Calculated properties

compound	symmetry	functional	mean atomic volume [Å³/atom]	experiment
α-Mg2P2O7	P21/c	r²SCAN	10.9	volume 10.84 Å³/atom (diffraction)
Mn5Ga3Ge2	Cmcm	r²SCAN	15.3	-
Mg$_{3}$Co$_{6}$IrZnP$_{6}$	R$\bar{3}$m, #166	r²SCAN	12.2	-
Pb$_{16}$HgZr$_{15}$O$_{48}$	R3, #146	HSE06	14.4	-
beta-GaSe	P6$_{3}$/mmc, #194	r2SCAN+D4	24.7	volume 24.13 Å³/atom (diffraction)
TiP	P6$_{3}$/mmc, #194	r²SCAN	15.5	-
La$_{4}$Rh$_{2}$Au	I$\bar{4}$2d, #122	r2SCAN+rVV10	26.7	-
Li2CuF4	Fd-3m	r2SCAN+rVV10	10.0	-